When NbSe2 (P63/mmc) is measured, the work function is 5.9 eV. Within rev-vdW-DF2, a nanosheet of niobium(IV) selenide (space group #194) (N = 4 layers) is found to have a work function of 5.79 eV.
Within DFT-PBE, the (010) surface plane of LiC (space group #71) (12.0 Å slab) is found to have an E_vac − E_VBM of 6.21 eV.
A neutral vacancy on the Au sublattice (V_{Au}) in NaAu2 (space group #141) (in-plane strain: -0.5% biaxial, plane: (001), cell size: 24 atoms, μ_Na at the Na-rich limit) was studied in MACE-MPA-0 (machine-learned potential), where its energy of formation equals 0.26 eV.
As measured, K3P (P63/mmc) has a = 5.69, c = 10.05 Å (Na3As type). K3P (space group P63/mmc) was studied in DFT (LDA), where its lattice parameter a equals 5.481 Å, its unit cell dimension c equals 9.686 Å, its mass density equals 1.954 g/cm3, its mean NN distance equals 3.188 Å and its shortest interatomic distance equals 3.165 Å.
Within EAM (force field), the (11-20) surface plane of CoCu (space group #166) (6.1 Å slab) is found to have a γ_surf of 1.99 J/m2.
BaSrCaReS6 (space group #82) was studied in DFT (r2SCAN) (remark: doubtful: it includes the strain energy of another functional's geometry), where its enthalpy of formation equals -1.40 eV atom⁻¹.
Hf2SnSiO8 (space group Pm) was studied in DFT-PBEsol, where its me* equals 0.43 m_e.
The (010) surface of Li3Al2GaO6 (space group C2/m) (4.3 Å film) was studied in HSE06@PBE, where its calculated bandgap equals 4.05 eV.
As on the S site (As_{S}) in chalcopyrite silver gallium disulfide (1 in every 16 substituted) was studied in DFT (r2SCAN), where its lattice parameter a equals 5.763 Å, its unit cell dimension c equals 10.45 Å, its average nearest-neighbor distance at the 4-coordinate dopant site equals 2.482 Å and its relative change in volume per atom equals 0.818 %.
Within DFT-PBE, a sheet of SnGeBi2Sb2Te8 is found to have an enthalpy of formation of -0.17 eV atom⁻¹.
Mg3Cd2Zn3S8 (space group #35) was studied in PET-OMat-S (machine-learned potential), where its cell volume per atom equals 22.7 A^3/atom.
Within rev-vdW-DF2, TaNbMoWSe8 (space group #25) is found to have an enthalpy of formation of -0.72 eV atom⁻¹.